With the RPA on a reaction (on r²SCAN's orbitals), we obtain for sulvanite-type copper vanadium telluride (reaction: uptake_N2) a RPA energy released on N2 uptake of 0.89 eV per molecule.

With r²SCAN+rVV10, we obtain for Ag2 Ba1 Cl6 [Immm] a density of 4.01 g/cm3, an energy relative to competing phases of 22 meV per atom, an energy of cohesion of 3.20 eV atom⁻¹ and a density of states at the Fermi energy of 0.33 per eV per atom.

Calculations on CaV3O5 [P21/m] with G0W0@HSE06 yield a smallest same-spin direct gap from G0W0 on top of HSE06 of 1.21 eV, a CBM spin splitting ΔE_CBM (G₀W₀/HSE06) of 0.00 eV, a G0W0 quasiparticle band gap with an HSE06 starting point of 1.21 eV and a valence band edge spin splitting (HSE06+G0W0) of 0.00 eV.

Calculations on a (110) slab of Bi2 Na1 Tl1 [P4/mmm] with r²SCAN yield a specific surface energy of 0.26 J/m^2.

Calculations on LiInSi2O6 clinopyroxene with HSE06 yield a bulk modulus calculated with the HSE06 hybrid functional of 111 GPa, a G_HSE06 of 62 GPa and a HSE06 Young's modulus of 156 GPa.

With the RPA on formation and cohesion (on r²SCAN's orbitals), we obtain for O1 Zn2 Zr4 [C2/m] a cohesive energy in the random-phase approximation of 5.04 eV atom⁻¹.

Calculations on gamma-phosphorus(V) nitride with derived from diffusion Monte Carlo on cohesion (with LDA's fixed nodes) and from the RPA on formation and cohesion (on r²SCAN's orbitals) yield an amount by which the random phase approximation underestimates the cohesive energy of 0.15 eV atom⁻¹.

Calculations on Fe3 Zn4 [P63/m] with r²SCAN+DMFT at 600 K with a fixed double counting, paramagnetic yield a DMFT gap in the paramagnetic phase of 0.0 eV, a largest DMFT instantaneous on-site magnetic moment (z component) of 2.19 μ_B and a maximum persistent local magnetic moment along one axis in the paramagnetic state (DMFT) of 1.60 μ_B.

With r²SCAN, we obtain for Ga2 Hg1 Se3 [Pmma] a volume of 27.0 Å³ per atom.

With r²SCAN, we obtain for Ga1 Ti2 Zn1 [P4/mmm] a magnetic moment per atom of 0.00 μ_B/atom.

Calculations on a (11-20) slab of hexagonal cupric sulfide with r²SCAN yield a specific surface energy of 0.48 J/m^2.

Calculations on CaSO4·2H2O [C2/c] with r²SCAN+rVV10 yield a volume of 10.0 Å³ per atom. As measured, CaSO4·2H2O (C2/c) has a volume of 10.33 Å³/atom (diffraction).

With r²SCANh, we obtain for Cd3 Cs1 Li1 S4 [Cm] (spin-unpolarized) a volume of 25.7 Å³ per atom.

Calculations on Pr2 Se8 Si2 Sn1 [Cc] with GW (G0W0@HSE06) (remark: 4f levels left out) yield a calculated energy gap of 2.94 eV.

Calculations on a (0001) slab of Pd2 Te3 [R-3m] with r²SCAN+rVV10 yield a specific surface energy of 0.35 J/m^2.

With r²SCAN, we obtain for Sr3Cu2O5 [Immm] (no spin) a formation enthalpy of -2.15 eV atom⁻¹.